Calculated properties

orthorhombic SrCaGeO4 [Cmcm] | mBJ (remark: doubtful) | hole effective mass (harmonic mean over directions) 1.657 m₀
trigonal Bi2SiN2O2 [P-3m1], on the lattice of Bi2CN2O2 | SCAN | onset energy of strong light absorption (abs. coeff. 10/μm) 1.619 eV | reflectance at 589 nm 26.87 % | refractive index at a wavelength of 589 nm 2.941 | extinction coefficient κ (λ = 589 nm) 0.746 | refractive index at a wavelength of 193 nm 2.089 | extinction coefficient κ (λ = 193 nm) 1.820
monoclinic CoAg2Sn4 [C2/m] | r2SCAN | average DOS within approximately ±0.2 eV of the Fermi level 0.314 states/eV per atom | modulus of rigidity (Hill average) 39.45 GPa | polycrystalline Young's modulus (Hill) 101.5 GPa | VRH Poisson's ratio 0.287 | aggregate compressional wave velocity VP 3.966 km s⁻¹ | transverse sound velocity vt of the polycrystalline aggregate 2.169 km s⁻¹
tetragonal Sr2IrPt3In4 [P-4m2], on the lattice of Sr2IrPt3Al4 | r2SCAN | c44 26.89 GPa | VRH Poisson's ratio 0.441 | aggregate compressional wave velocity VP 4.336 km s⁻¹ | transverse sound velocity vt of the polycrystalline aggregate 1.408 km s⁻¹ | θD^el 177.6 K
rhombohedral copper(I) hexafluoroantimonate (CuSbF6) [R-3] | LDA+U | highest spin magnetic moment among all atomic sites 0.000 μ_B
tetragonal diiron boride (Fe2B) [I4/mcm], at 4.5 GPa | PBEsol | total magnetic moment per atom 1.04 μB/atom; vs experiment: Fe2B (CuAl2 type, I4/mcm) at ambient pressure: saturation moment per atom = 1.27 μB
GeC [P3m1], at 20 GPa | r2SCAN | calculated band gap Eg 2.17 eV
cubic Ca2UCdO6 [Fm-3m] | r2SCAN (remark: doubtful) | hole effective mass (harmonic mean over directions) 1.113 m₀
hexagonal PtNi7 [P-6m2], -1.2% biaxial strain in the (0001) plane | r2SCAN | unit-cell parameter a 4.957 Å | c lattice constant 4.175 Å | mass per unit volume 11.33 g cm⁻³ | average nearest-neighbor distance 2.456 Å | shortest Pt–X distance (X in the first shell) 2.479 Å | maximum distance from Pt to its first-shell neighbors 2.548 Å
monoclinic ZrPt3Ge2Si2 [Pm] | AM05 (remark: doubtful: it includes the strain energy of another functional's geometry) | ΔEf -0.52 eV atom⁻¹
trigonal Ca6SO2Cl6 [P-31m] | rVV10 | ΔEf -2.64 eV atom⁻¹
orthorhombic Ba3SnO4 [Pmm2] | SevenNet-0 (machine-learned potential) (remark: doubtful: it relaxed to a cell whose proportions differ from the given one's by over 8%; without LO-TO splitting) | highest phonon wavenumber at q = 0 (without LO–TO splitting) 335 cm⁻¹
tetragonal TiMo5Ir2 [P-4m2] | HSE06 (remark: doubtful: it includes the strain energy of another functional's geometry) | ΔEf -0.24 eV atom⁻¹
tetragonal AuCu3 [I4/mmm], +3% uniaxial strain along [001] | PET-OMat-S (machine-learned potential) | cell volume per atom 13.5 Å3/atom; vs experiment: unstrained AuCu3 (Pm-3m): volume = 13.08 Å³/atom (diffraction)
low-temperature monoclinic barium bismuthate [P2_1/c], +2% biaxial strain in the (001) plane | HSE06 | calculated band gap Eg 0.65 eV
Mg5CuIn [P4/mmm] | LDA (remark: doubtful: it includes the strain energy of another functional's geometry) | ΔEf -0.08 eV atom⁻¹